Crystal & Space group & Case & Theory & Remark & Work function [eV] & measured \\
\hline
TaP & No. 109 & (110)-oriented surface, 8.2 Å thick layer & DFT-r2SCAN & doubtful & 3.98 & - \\
fcc Au & - & (111)-oriented surface, 14.2 Å thick layer & rSCAN & - & 5.26 & work function 5.5 eV ((111) face, two-photon photoemission) \\
RuPdSi2 & P21 & (001) surface, 9.4 Å film & DFT-HSE06 & - & 4.98 & - \\
Nb$_2$Cr$_2$CN & No. 99 & (110)-oriented surface, 8.6 Å thick layer & DFT-PBE & doubtful & 4.10 & - \\
MnSb & No. 194 & (11-20)-oriented surface, 6.0 Å thick layer & DFT-PBEsol & - & 4.38 & - \\
rhombohedral graphite (C) & No. 166 & freestanding sheet, 1 layer thick & DFT (LDA) & doubtful & 4.48 & C (graphene monolayer, P63/mmc): work function 4.65 eV (monolayer, ultraviolet photoemission spectroscopy) \\
CoAuSi$_2$ & No. 31 & (010)-oriented surface, 11.0 Å thick layer & DFT-PBEsol & - & 4.71 & - \\
Na$_2$Li$_4$InSb & No. 166 & (10-10)-oriented surface, 6.9 Å thick layer & DFT-PBE & - & 2.67 & - \\
NiAs-type SnCu & - & (10-10)-oriented surface, 3.5 Å thick layer & DFT (LDA) & - & 4.53 & - \\
Hf$_3$S$_2$Se$_2$Te$_2$ & - & neutral S vacancy in a sheet, 27-atom simulation cell & DFT-PBE & - & 4.65 & - \\
PdCu3As2 & P-4m2 & (001) surface, 17.7 Å film & DFT (LDA) & - & 5.02 & - \\
AlB2-type NbB$_2$ & No. 191 & (11-20)-oriented surface, 9.3 Å thick layer & DFT (LDA) & - & 4.99 & NbB2 (P6/mmm): work function 4.07 eV (298 K) \\
VRuSi & No. 216 & (110)-oriented surface, 4.0 Å thick layer & DFT-PBE & - & 4.05 & - \\
fcc Co & - & (110)-oriented surface, 6.1 Å thick layer & DFT (LDA) & - & 3.95 & Co (fcc, Fm-3m): work function 5 eV \\
HfN & No. 194 & (10-10)-oriented surface, 10.9 Å thick layer & DFT-r2SCAN & - & 3.96 & HfN (Fm-3m): work function 3.7 eV \\
LiSn$_2$As$_2$ & - & (11-20)-oriented film, thickness ≈ 8 Å, Al substituted for the outermost Sn & DFT-PBE & doubtful & 4.43 & - \\
RhCo & No. 59 & (100)-oriented surface, 6.5 Å thick layer & optB88-vdW & - & 4.43 & - \\
K & Im-3m & (001) surface, 13.0 Å film & r²SCAN+rVV10 & - & 2.17 & K (bcc, Im-3m): work function 2.24 eV \\
TiWC & No. 156 & (11-20)-oriented surface, 6.0 Å thick layer & DFT-PBE & - & 3.63 & - \\
Cd$_3$SSe$_2$ & No. 71 & (001)-oriented surface, 5.9 Å thick layer & DFT-PBEsol & doubtful & 4.99 & - \\
FeTi$_2$S$_4$ & No. 12 & (001)-oriented surface, 5.1 Å thick layer & AM05 & doubtful & 5.00 & - \\
TaMoN & No. 129 & (100)-oriented surface, 4.6 Å thick layer & DFT-PBE & - & 4.10 & - \\
NiAl$_3$ & No. 62 & (010)-oriented surface, 7.3 Å thick layer & DFT-r2SCAN & - & 3.74 & - \\
SnSi$_4$C$_3$Ge$_2$ & No. 160 & (11-20)-oriented surface, 5.3 Å thick layer & DFT-PBE & - & 4.47 & - \\